Calculated properties

Compound & Symmetry & Case & experiment & Method & Remark & Calculated energy gap [eV] \\
\hline
SnPtS$_4$ & #164 & biaxial ε$_∥$ = +1%, (0001) plane & - & GW (G0W0 from PBE) & - & 1.16 \\
ordered MoSe$_{1.5}$Te$_{0.5}$ & #156 & biaxial ε$_∥$ = -2.25%, (0001) plane & MoSe1.5Te0.5 (alloy, P63/mmc): optical gap 1.42 eV (1 layer, photoluminescence peak) & HSE06@PBE & - & 1.08 \\
ordered WS$_{1.5}$Se$_{0.5}$ & - & freestanding sheet & - & MS2 & - & 1.78 \\
CrNiCl$_6$ & #146 & - & - & rev-vdW-DF2 & not the ground state & 0.00 \\
clinoenstatite-type MgGeO$_3$ & - & under an applied pressure of 4.5 GPa & MgGeO3 (Pbca) at ambient pressure: optical gap 5.68 eV (polycrystal, 295 K, diffuse reflectance) & rev-vdW-DF2 & - & 2.49 \\
ordered W$_{0.5}$Mo$_{0.5}$ & #67 & biaxial ε$_∥$ = -1.6%, (001) plane & - & DFT-PBE & - & 0.00 \\
orthorhombic tridymite (SiO$_2$) & #20 & +2% strain along the [001] axis, no transverse cell relaxation & unstrained SiO2 (α-quartz, P3121): band gap 8.9 eV & HSE06@PBE & - & 7.24 \\
ordered ZrBr$_{2.5}$Cl$_{1.5}$ & #1 & biaxial ε$_∥$ = -1.2%, (010) plane & - & PBE0@PBE & - & 4.93 \\
SrPb$_2$Zr$_2$Nb$_2$O$_{12}$ & #166 & fixed Ba$_2$SrZr$_2$Nb$_2$O$_{12}$ cell & - & HSE06@PBE & - & 4.10 \\
ordered MgSn$_{0.5}$Si$_{0.5}$O$_3$ & #146 & biaxial ε$_∥$ = +2.25%, (10-10) plane & - & vdW-DF-C09 & - & 3.07 \\
Cs$_4$MgAs$_2$Cl$_{12}$ & #166 & biaxial ε$_∥$ = +0.5%, (10-10) plane & - & HSE06@PBE & - & 4.15 \\
CoNiAu$_2$Sn$_4$ & #12 & biaxial ε$_∥$ = -4.5%, (001) plane & - & DFT-r2SCAN & - & 0.00 \\
BiSbI & #8 & - & - & PBE+D3(BJ) & doubtful: the gap is so narrow that the bands may be crossed or inverted & 0.11 \\
wurtzite InP & - & biaxial ε$_∥$ = -3%, (11-20) plane & InP (P63mc): band gap 1.42 eV (nanostructure, 300 K, photoluminescence) & DFT-PBEsol & - & 0.74 \\
Bi2Sb2S3Te3 & Cm & - & - & LAK & - & 0.43 \\
ordered Ga$_{0.5}$Al$_{0.5}$N & #156 & fixed InAlN$_2$ cell & - & GW (G0W0 from PBE) & - & 2.26 \\